Simulation summary

Calculations on InGaAl2O6 in R3 (at 2.5 GPa) with DFT (PBEsol) yield a CBM effective mass of 0.30 m_e.
With PET-MAD-S 1.6 (machine-learned potential), we obtain for ZrSiC2 in P3m1 a mean atomic volume of 13.4 A^3/atom.
Calculations on K5AgSe3 in P-62m with DFT (LDA) (remark: doubtful) yield a harmonic average of the effective mass of holes over crystal directions of 4.149 m_e.
With PBEsol+D3, we obtain for NaLiSO4 (lithium sodium sulfate) in P63 a harmonic average of the effective mass of holes over crystal directions of 3.040 m_e.
Calculations on a sheet of LaTe2I2 with DFT (r2SCAN) yield an ionization potential (IP) of 5.95 eV.
With DFT (LDA), we obtain for Ga4P3As in P-4m2 (-0.8% biaxial strain in the (001) plane) a perpendicular strain ε⊥ along the (001) normal of 0.702 %.
With MACE-MPA-0 (machine-learned potential), we obtain for CuInO2 (copper indium oxide) in P3m1 ((0001) in-plane biaxial strain of -2.25%, no out-of-plane cell relaxation) a strain energy of 10.79 meV atom⁻¹ and an average in-plane stress (tensile positive) of -5.481 GPa.
With SevenNet-0 (machine-learned potential), we obtain for Ir2PtNiSi4 in Pm (+1.5% uniaxial deformation along [001]) a strain energy of 0.780 meV atom⁻¹ and an axial stress under uniaxial loading (tensile positive) of 1.216 GPa.
With BLYP, we obtain for RhCo4Ni in P3m1 (+0.75% uniaxial deformation along [1-100]) a calculated E_gap of 0.00 eV.
With LAK, we obtain for Cu5NiSn2 in Pm (-0.8% uniaxial deformation along [001]) a density of states within about 0.2 eV of the Fermi energy of 0.307 states/eV per atom.
Calculations on Al2NP in P3m1 with r2SCAN+D3(BJ) yield a density of states within about 0.4 eV of the Fermi energy of 0.119 states/eV per atom.
Calculations on Ba2SrIrO6 in Fm-3m with DFT (PBEsol) (remark: not the ground state) yield a lattice parameter along the a axis of 8.548 Å, a mass density of 6.917 g/cm^3 and an average nearest-neighbour interatomic distance of 2.190 Å.
Calculations on AuGaO2 in P4mm with SCAN yield a density of states within about 0.2 eV of the Fermi energy of 0.420 states/eV per atom.
With HSE06@PBE, we obtain for HfZrGe2O8 in I-4 (-1.5% biaxial strain in the (001) plane) a calculated E_gap of 6.07 eV.
With AM05, we obtain for NaCuSc2Te4 in P4/mmm (remark: without LO-TO splitting) a highest-frequency Γ mode without LO–TO splitting of 247 1/cm.
Calculations on Cu3Au5 in I4/mmm with MACE-MPA-0 (machine-learned potential) yield a bulk modulus K of 134 GPa.
Calculations on inverse Heusler Mn2CoAl in F-43m (+2.4% biaxial strain in the (001) plane, other dimensions held) with MACE-MPA-0 (machine-learned potential) yield a frequency of the lowest Γ-point optical mode (negative values denote imaginary frequencies) of 157.4 1/cm.
With DFT (PBE), we obtain for TmCr2B2 in Cmcm a mean atomic volume of 12.1 A^3/atom.
With SevenNet-0+D3(BJ) (machine-learned potential), we obtain for In3GaSe3S in P3m1 a frequency of the lowest Γ-point optical mode (negative values denote imaginary frequencies) of 19.01 1/cm.
With DFT (PBEsol), we obtain for Zn3PBi in Pmm2 a lattice parameter along the a axis of 3.896 Å, a unit-cell edge length b of 4.197 Å, a cell length c of 6.591 Å, a mass density of 6.718 g/cm^3, an average nearest-neighbour interatomic distance of 2.508 Å and a shortest P–neighbor distance in the first coordination shell of 2.409 Å.
With rev-vdW-DF2, we obtain for AgGaCl2Br2 in C2/m a ⟨d⟩ from the Ag site to its 10 NNs of 3.208 Å.
With PET-OMat-S (machine-learned potential), we obtain for CaTiO3 in R3m a mean atomic volume of 12.0 A^3/atom. When CaTiO3 (Pnma) is measured, the volume is 11.17 Å³/atom (diffraction).
Calculations on W3VS8 in Pmm2 (+1.6% uniaxial deformation along [100]) with DFT (LDA) yield a density of states within about 0.4 eV of the Fermi energy of 0.234 states/eV per atom.
Calculations on BeZnS2 in P3m1 with PBE+D3(BJ) yield an enthalpy of formation of -0.96 eV atom⁻¹.